Simulation summary

Compound	Space group	System	experimental value	Functional	Remark	Result
Al5NAs4	Imm2	-	-	GFN1-xTB (tight binding)	-	highest Gamma-point phonon wavenumber of the calculated cell 513.8 1/cm
Hg₃Cd₃Se₂TeS₃	Cm	-	-	r2SCAN meta-GGA	doubtful: differences from other cells or methods may come from unequal k-meshes, smearings or other settings	highest Gamma-point phonon wavenumber of the calculated cell 264.8 1/cm
anatase-type zirconia	-	-	-	r2SCAN meta-GGA	-	highest Gamma-point phonon wavenumber of the calculated cell 788.0 1/cm
ZnCu₂GeTeS₃	Cm	-	-	DFT (PBEsol)	-	highest Gamma-point phonon wavenumber of the calculated cell 347.7 1/cm; ΔE_mix vs. I4̄2m Cu₂ZnGeTe₄ and I4̄2m Cu₂ZnGeS₄ 33.30 meV atom⁻¹
ZnAu₂GeSe₄	I4̄	-	-	PET-OMAD-S+D3(BJ) (machine-learned potential)	-	highest Gamma-point phonon wavenumber of the calculated cell 255.7 1/cm
NiCuGe₃O₈	Cm	-	-	HSE06 hybrid DFT	-	highest Gamma-point phonon wavenumber of the calculated cell 762.9 1/cm; highest spin moment of any atom 1.741 Bohr magnetons; ΔE_mix vs. C2/m Ni₂Ge₃O₈ and C2/m Cu₂Ge₃O₈ 0.890 meV atom⁻¹
PbKF₃	Pmmn	-	-	DFT (PBEsol)	-	highest Gamma-point phonon wavenumber of the calculated cell 442.5 1/cm
In₄Co	Ccce	on the lattice of CoSn4	-	MACE-MPA-0 (machine-learned potential)	-	highest Gamma-point phonon wavenumber of the calculated cell 188.0 1/cm
CdTe (cadmium telluride)	Cm	-	-	HSE06 hybrid DFT	-	highest Gamma-point phonon wavenumber of the calculated cell 150.0 1/cm
Ti₄TaHf	C2/m	-	-	SevenNet-l3i5 (machine-learned potential)	-	highest Gamma-point phonon wavenumber of the calculated cell 181.3 1/cm
AlFeMn	Fmm2	-	-	PET-OMat-S (machine-learned potential)	-	highest Gamma-point phonon wavenumber of the calculated cell 363.1 1/cm
FeRbSe₂	C2/c	+1.6% biaxial strain in the (010) plane, other dimensions held	unstrained FeRbSe2 (C2/c): ordered moment = 2.66 μB (powder, for Fe, neutron diffraction)	HSE06 hybrid DFT	-	highest Gamma-point phonon wavenumber of the calculated cell 296.9 1/cm; highest spin moment of any atom 3.756 Bohr magnetons; elastic strain energy 2.142 meV atom⁻¹; average in-plane normal stress (+ tensile, − compressive) 0.653 GPa